Calculated properties

Sn3Si3N8 in Pm (+1.2% biaxial strain in the (010) plane) was studied in HSE06@PBE, where its computed smallest direct gap equals 2.667 eV.
Within rVV10, tetragonal MgO in P4/mmm, tetragonal (remark: doubtful) is found to have a lattice constant c of 3.965 Å.
Within PBEsol, nitratine (NaNO3) in R-3c (-0.75% biaxial strain in the (0001) plane) is found to have a volume of 12.3 Å³ per atom. Experiment gives unstrained NaNO3 (R-3c) a volume of 12.50 Å³/atom (diffraction).
Within vdW-DF, Sr2CuO4 in I4/mmm (-1.5% uniaxial strain along [001]) is found to have an energy relative to the unstrained cell of 1.547 meV/atom and a uniaxial stress, positive in tension of -2.411 GPa.
trigonal VMo3S4Se4 in P3m1, trigonal (+0.5% biaxial strain in the (0001) plane) was studied in PBE+D3(BJ), where its computed band gap equals 0.00 eV.
Within PBE, tetragonal LaOCl in P4/nmm, tetragonal is found to have a computed band gap of 4.03 eV.
Within PET-OMAD-S (machine-learned potential), trigonal GaScSb2 in P3m1, trigonal (on the lattice of AlGaSb2) (remark: without LO-TO splitting) is found to have a highest zone-center phonon frequency of 263 cm⁻¹.
Within r2SCAN, rhombohedral HfCdO3 in R3c, rhombohedral is found to have a shear modulus (Hill average) of 80.16 GPa, a Young's modulus (Hill average) of 210.5 GPa, an elastic constant C11 of 325.9 GPa, an elastic constant C12 of 159.5 GPa and an elastic constant C13 of 130.5 GPa.
orthorhombic BC2O in Pmm2, orthorhombic was studied in revPBE (remark: doubtful: it relaxed to a cell whose proportions differ from the given one's by over 8%), where its density of states within about 0.2 eV of the Fermi level equals 0.170 states/eV per atom and its mean Fermi velocity equals 6.015 10⁵ m/s.
monoclinic NaHS in P21/m, monoclinic was studied in PBEsol, where its formation energy equals -0.71 eV per atom. Experiment gives NaHS (R-3m) a formation enthalpy of -238.9 kJ/mol (298.15 K).
monoclinic Sn5MgO6 in Pm, monoclinic was studied in PBE+D3(BJ), where its hole mass (harmonic mean over directions) equals 0.835 m_e.
Within LAK, monoclinic ordered MoSe1.25S0.75 in Cm, monoclinic is found to have a computed band gap of 1.05 eV.